revPBE run on cubic Ge5C3 [P-43m] finished: volume = 15.0 Å³ per atom
PBE run on monoclinic Mn4S5O3 [Pm] (remark: not the ground state; doubtful: it includes the strain energy of another functional's geometry) finished: energy of mixing from MnO2 and MnS2 in the Pnma structure = 77.84 meV/atom
HSE06 run on monoclinic Sc2InCu3O6 [C2/m] finished: calculated band gap = 3.18 eV
rev-vdW-DF2 run on orthorhombic Hf4ZrCN4 [Imm2] finished: density of states within about 0.4 eV of the Fermi level = 0.279 states/eV per atom, energy of mixing from Hf4ZrN5 and Hf4ZrC5 in the Immm structure = -25.62 meV/atom
HSE06@PBE run on Ga2AlAs3 [Imm2], (100) surface, 4.0 Å film finished: calculated smallest direct gap = 2.524 eV
PBE run on trigonal Y2O2Se [P-3m1], (11-20) slab, 7.7 Å film finished: surface energy = 0.97 J/m²
PET-OMat-S (machine-learned potential) run on cubic CoSe2 finished: volume = 16.8 Å³ per atom [lab value: volume = 16.76 Å³/atom (diffraction)]
PBE run on trigonal CdZn3S2Se2 [P3m1], phosphorus replacing sulfur (next to 4 Zn), 1 in 8 finished: calculated widest gap near the Fermi level = 0.966 eV, calculated gap between filled and empty levels = 0.000 eV
rev-vdW-DF2 run on trigonal Si2CGe [P3m1], neutral carbon antisite on the silicon site (3-fold site), 36-atom cell finished: density of states within about 0.4 eV of the Fermi level = 0.233 states/eV per atom
PBE+D3(BJ) run on HfSn2S4Se2 [Cm] finished: formation energy = -0.82 eV per atom
MACE-MPA-0 (machine-learned potential) run on MgZnO2 [R-3m], (10-10) surface, 5.3 Å film finished: surface energy = 1.40 J/m²
r²SCAN run on GaSb [I-4m2], (100) surface, 16.3 Å film finished: mean distance to the nearest neighbour = 2.804 Å, distance between the film's outermost nuclei = 14.04 Å, shortest distance between two atoms = 2.795 Å
PET-OMat-S (machine-learned potential) run on monoclinic Nb3CN2 [C2/m], (100) slab, 14.1 Å film finished: surface energy = 2.62 J/m²
PBEsol run on rhombohedral Zn5S3Se2 [R3m], (11-20) slab, 3.9 Å film finished: ionization potential = 6.00 eV
PBE run on rock-salt SrS [Fm-3m], (110) slab, 12.7 Å film finished: calculated band gap = 2.20 eV [lab value: bulk SrS (rock salt, Fm-3m): band gap = 4.3 eV (indirect)]
PBEsol run on trigonal Ti2NbCN2 [P-3m1], (10-10) slab, 5.3 Å film (remark: doubtful: it includes the strain energy of another functional's geometry) finished: surface energy = 2.93 J/m²
optB88-vdW+U run on monoclinic BaSrTi2O6 [Pm], iron replacing titanium, 1 in 8 finished: net spin moment of the cell = 2 μB, largest spin moment on one atom = 1.988 μB
HSE06 run on TiO2 [Pnma] finished: calculated band gap = 4.74 eV [lab value: TiO2 (phase not stated): band gap = 3.0 eV (298 K)]
PBE run on orthorhombic Li2GeO3 [Cmc21], (110) slab, 14.3 Å film finished: calculated smallest direct gap = 3.535 eV [lab value: bulk Li2GeO3 (Cmc21): optical gap = 6.0 eV]
r²SCAN run on tetragonal FeNiB2 [I-4m2], neutral vacant boron site (site 2 of 2), 32-atom cell, from the pure elements (remark: doubtful: it includes the strain energy of another functional's geometry) finished: formation energy = 0.47 eV
PBE run on Li2TaNbO6 [R-3], (11-20) surface, 5.2 Å film (remark: doubtful: the cells may differ in a second way, such as a distortion that only some of them made, so their differences needn't come from the stated change) finished: electron affinity = 3.02 eV
PBE run on GeC, neutral vacant carbon site in a sheet, 32-atom cell, Ge-rich (remark: doubtful) finished: formation energy = 3.47 eV
r²SCAN+D3(BJ) run on CdI2-type MgI2 [P-3m1], two-dimensional crystal, 3 layers finished: cleavage energy = 0.19 J/m²
PBEsol run on rutile WO2 (remark: doubtful) finished: density of states within about 0.4 eV of the Fermi level = 0.292 states/eV per atom